Calculated properties

We ran AM05 on spinel MgRh₂O₄ [Fd-3m] and found that its volume per atom is 11.2 A^3/atom. In the lab, it shows a volume of 11.08 Å³/atom (diffraction).

When Pb₂Zr₂Se₃Te₃ [Amm2] is calculated with DFT (LDA), the volume per atom is 30.9 A^3/atom.